Formula; Symmetry; Case; Method; Remark; Result; expt.
MnFeCo3Pt3; P4mm; -; AM05; -; net magnetic moment μ 1.39 Bohr magnetons per atom; -
TaAgO3; R-3c, rhombohedral; uniaxial strain ε = -0.75% along [0001]; PBEsol; without LO-TO splitting; maximum zone-center phonon frequency (no LO-TO splitting) 907 cm^-1; -
CrLaGe3; P63/mmc, hexagonal; -; PBEsol; -; "a-axis length 6.132 Å; unit cell dimension c 5.652 Å; mass density 7.376 g cm⁻³; average nearest-neighbor distance ⟨dNN⟩ 2.592 Å; shortest Ge nearest-neighbour distance 2.471 Å; longest Ge bond length in the first coordination shell 2.620 Å"; a = 6.2, c = 5.766 Å (single crystal, 295 K, single-crystal X-ray diffraction)
RuCoNi; I4mm; -; PBE; -; "mass density 10.20 g cm⁻³; average nearest-neighbor distance ⟨dNN⟩ 2.516 Å; a-axis length 2.583 Å; unit cell dimension c 10.67 Å; average Ru-site bond length (12 nearest neighbors) 2.574 Å"; -
AlLiTe2; R3m, rhombohedral; -; PBE+D3(BJ); -; lowest optical-branch frequency at the BZ center (negative for an imaginary mode) 42.83 cm^-1; -
NaScF4; R-3m, rhombohedral; in the unit cell of ScCuF4; mBJ; -; calculated lowest direct band-gap energy E_dir 7.067 eV; -
WMoN2; P-3m1; +2.4% biaxial strain in the (0001) plane; PBE; -; average volume per atom 10.5 A^3/atom; -
α-CsCl; Pm-3m; +0.75% biaxial strain in the (001) plane; PBE; -; "relative permittivity εr (electronic contribution, averaged over directions) 2.724; directionally averaged long-wavelength refractive index 1.650; optical birefringence (extraordinary minus ordinary) -0.002"; unstrained CsCl (Pm-3m): electronic permittivity 2.6 (table mostly at 300 K), refractive index 1.639 (powder, at 589 nm, grain immersion in white light)